Simulation summary

cubic WMn2Sn (space group Fm-3m, no. 225), (001) in-plane biaxial strain of +3.6%, no out-of-plane cell relaxation by GGA-PBE -> average nearest-neighbor distance 2.702 Å, minimum first-shell distance around Mn 2.702 Å, longest Mn–X distance (X = first-shell neighbor) 2.702 Å
tetragonal CoNiSi4 (space group P4/mmm, no. 123), at p = 3 GPa by GGA-PBEsol -> V/N 12.4 Å3/atom
MnAu2 (space group I4/mmm) by revPBE -> density of states N(E) averaged over approximately E_F ± 0.2 eV 0.310 states/eV per atom, mean carrier speed at the Fermi energy 8.259 10⁵ m/s, spin polarization P close to the Fermi level -0.58 %, maximum spin magnetic moment on a single atom 3.890 μ_B; vs measured: ordered moment = 3.6 μB (powder, for Mn, 0 K, neutron diffraction)
trigonal ordered AgCl0.25I0.75 (space group P3m1, no. 156), uniaxial strain ∥ [11-20]: -1% by DFT-LDA -> V/N 27.9 Å3/atom
trigonal ReSSe (space group P-3m1, no. 164) by PBE+D3(BJ) -> V/N 17.9 Å3/atom
hexagonal ordered Ta0.5Nb0.5C (space group P-6, no. 174) by PET-MAD-S 1.6 (machine-learned potential) -> V/N 12.3 Å3/atom
hexagonal TiTaSi2 (space group P-6m2, no. 187), uniaxial strain ∥ [001]: +2.4% by MACE-MPA-0 (machine-learned potential) (remark: without LO-TO splitting) -> highest Γ-point phonon frequency 238 cm^-1
trigonal In3GaAl2As6 (space group P3m1, no. 156) by PET-OMAD-S (machine-learned potential) -> bulk modulus B_0 59 GPa
rhombohedral Al2O3 (space group R-3, no. 148) by RPBE -> theoretical smallest valence-to-conduction band gap at the same k-point 6.101 eV; vs measured: Al2O3 (α, R-3c): band gap = 8.8 eV (300 K)
tetragonal ordered Al0.75In0.25N (space group I4/mmm, no. 139), uniaxial strain ∥ [001]: +2.4% by HSE06@PBE -> theoretical smallest valence-to-conduction band gap at the same k-point 4.734 eV
hexagonal Pt2Si (space group P-62m, no. 189) by GGA-PBEsol -> cell parameter a 6.491 Å, unit-cell parameter c 3.544 Å, crystal density 16.11 g/cm^3, average nearest-neighbor distance 2.420 Å, minimum first-shell distance around Pt 2.371 Å, longest Pt–X distance (X = first-shell neighbor) 2.840 Å; vs measured: a = 6.43 Å (hP9), density = 16.271 g/cm³ (β, Fe2P type, X-ray density)
trigonal ordered MgS0.5Se0.375Te0.125 (space group P3m1, no. 156) by MACE-MPA-0 (machine-learned potential) -> V/N 26.0 Å3/atom